{"compound": "Ti4Zn2O", "space_group": "C2/m, monoclinic", "method": "r²SCAN", "K_0 [GPa]": 138}
{"compound": "TiGa2", "space_group": "I4_1/amd, tetragonal", "method": "GGA-PBEsol", "K_0 [GPa]": 118}
{"compound": "NdDyTe2", "space_group": "R3m, rhombohedral", "method": "r2SCAN+rVV10", "K_0 [GPa]": 67}
{"compound": "La4Pd5Cu2", "space_group": "P2/m, monoclinic", "method": "r²SCAN", "K_0 [GPa]": 83}
{"compound": "ScVGe", "space_group": "I4/mmm, tetragonal", "method": "r2SCAN+rVV10", "K_0 [GPa]": 99}
{"compound": "Ba7Sr8NbO16", "space_group": "R-3m, rhombohedral", "method": "r²SCAN", "K_0 [GPa]": 84}
{"compound": "P", "space_group": "C2/m", "method": "r2SCAN+rVV10", "K_0 [GPa]": 9, "observed": "P (red): bulk modulus 10.9 GPa (298 K)"}
{"compound": "Mg36TcIr17", "space_group": "P4/mmm, tetragonal", "method": "GGA-PBEsol", "K_0 [GPa]": 79}
{"compound": "YMg4Ga2", "space_group": "Cmmm, orthorhombic", "method": "r²SCAN", "K_0 [GPa]": 54}
{"compound": "C15b YMgNi4", "method": "r²SCAN", "K_0 [GPa]": 133}
{"compound": "body-centered cubic molybdenum", "method": "LDA", "K_0 [GPa]": 295, "observed": "bulk modulus 261 GPa (293 K)"}
{"compound": "Y2Ti3O9", "space_group": "Pnma, orthorhombic", "method": "r²SCAN", "K_0 [GPa]": 171}
{"compound": "ScNi2Ge", "space_group": "Fm-3m, cubic", "method": "r²SCAN", "K_0 [GPa]": 153}
{"compound": "Y12Cu5Sb", "space_group": "Immm, orthorhombic", "method": "GGA-PBEsol", "K_0 [GPa]": 59}
{"compound": "Al7W8ReO32", "space_group": "P1, triclinic", "method": "r2SCAN+U", "K_0 [GPa]": 241}
{"compound": "ZrCu6Si2", "space_group": "P-3m1, trigonal", "method": "r²SCAN", "K_0 [GPa]": 155}
{"compound": "YZr3Ir2", "space_group": "Pmc2_1, orthorhombic", "method": "r²SCAN", "K_0 [GPa]": 123}
{"compound": "Li2Mg3Si2", "space_group": "P2/m, monoclinic", "method": "r²SCAN", "K_0 [GPa]": 51}
{"compound": "Sm2OSe2", "space_group": "P2_1/c, monoclinic", "method": "r2SCAN+rVV10", "K_0 [GPa]": 86}
{"compound": "Ti4CN3", "space_group": "Pm-3m, cubic", "method": "r²SCAN", "K_0 [GPa]": 290}
{"compound": "rock-salt cadmium sulfide", "space_group": "Fm-3m, cubic", "method": "r²SCAN", "K_0 [GPa]": 82, "observed": "CdS (P63mc): bulk modulus 62 GPa"}
{"compound": "LaCuSn", "space_group": "P6_3/mmc, hexagonal", "method": "r²SCAN", "K_0 [GPa]": 71}
{"compound": "Ti15ReSi16", "space_group": "Cm, monoclinic", "method": "r²SCAN", "K_0 [GPa]": 161}
{"compound": "Cu6Zn3Ga", "space_group": "P2_1/m, monoclinic", "method": "r²SCAN", "K_0 [GPa]": 139}
{"compound": "Ba4Ir2O9", "space_group": "P-3m1", "method": "r²SCAN", "K_0 [GPa]": 93}
{"compound": "Y2Co3Ru3B4", "space_group": "P6/mmm, hexagonal", "method": "r²SCAN", "K_0 [GPa]": 225}
{"compound": "Tl2MgCl8", "space_group": "C2/m, monoclinic", "method": "r2SCAN+rVV10", "K_0 [GPa]": 17}
{"compound": "ZrTiAg", "space_group": "P4/nmm, tetragonal", "method": "r²SCAN", "K_0 [GPa]": 111}
{"compound": "Pt7InGe2", "space_group": "I4/mmm, tetragonal", "method": "r²SCAN", "K_0 [GPa]": 208}
{"compound": "Sr5LaO6", "space_group": "C2/m", "method": "r²SCAN", "K_0 [GPa]": 99}
{"compound": "Ti4N", "space_group": "Pmna, orthorhombic", "method": "r²SCAN", "K_0 [GPa]": 147}
{"compound": "V6CoGe", "space_group": "Pm-3, cubic", "method": "r²SCAN", "K_0 [GPa]": 197}